When hcp cobalt metal (P6₃/mmc) is calculated with PW91, the density of electronic states g(E) within roughly 0.2 eV on either side of the Fermi level is 0.904 states/eV per atom, the DOS spin polarization near E_F is -64.65 % and the maximum atom-resolved spin moment is 1.561 μ_B. In the lab, it shows an ordered moment of 1.71 μB (powder, for Co).
When ordered Ga₀.₅Al₀.₅As (P3m1) (P3m1 atomic arrangement with 17% mixed pairs) is calculated with r2SCAN+D3(BJ), the V/N is 22.6 Å3/atom.
We ran r2SCAN0 on GeTiO₄ (F4̄3m) and found that its calculated band gap E_g is 7.33 eV.
We ran DFT-LDA on zinc-blende indium(III) nitride (-4.5% (001) biaxial strain, out-of-plane dimension fixed) and found that its lowest zone-center optical phonon frequency (negative if imaginary) is 529.7 cm-1.
When a sheet of Bi₅SbS₉ (+3% in-plane biaxial strain) is calculated with HSE03, the calculated band gap E_g is 1.06 eV.
When TlLi₃H₈N₄ (I4̄) is calculated with GGA-PBEsol, the V/N is 10.3 Å3/atom.
We ran GGA-PBEsol on Ta₂IrCo₅ (Amm2) and found that its K_0 is 287 GPa.
We ran DFT-LDA on LuScO₂Br₂ (P4mm) (remark: doubtful: it includes the strain energy of another functional's geometry) and found that its formation energy per atom is -3.16 eV/atom.
When ordered Ge₀.₅Si₀.₅O₂ (C222₁) (constrained to the SnSiO₄ lattice) is calculated with HSE06@PBE, the calculated band gap E_g is 5.99 eV.
We ran PET-OMat-S (machine-learned potential) on CuSiC (F4̄3m) and found that its V/N is 12.1 Å3/atom.
When Pb₃Sn₂CdS₆ (P4mm) (at p = 0.5 GPa) is calculated with r²SCAN, the calculated minimum direct energy gap is 0.397 eV.
We ran GGA-PBEsol on BaAl4 (I4/mmm) (at 2 GPa) and found that its V/N is 22.3 Å3/atom.
When Fe₂CoPd (P4/mmm) is calculated with PET-OMat-S (machine-learned potential) (remark: without LO-TO splitting), the highest phonon wavenumber at q = 0 (without LO–TO splitting) is 262 cm-1.
We ran optB88-vdW on Sr2TiBiO6 (P4/mmm) and found that its V/N is 14.4 Å3/atom.
We ran optB88-vdW on AlB₃N₄ (Pmm2) (at p = 2 GPa) and found that its effective mass of electrons is 0.76 m_0.
When a sheet of AlBSb₂ is calculated with r²SCAN, the average in-plane Young's modulus of the sheet is 60.38 N/m.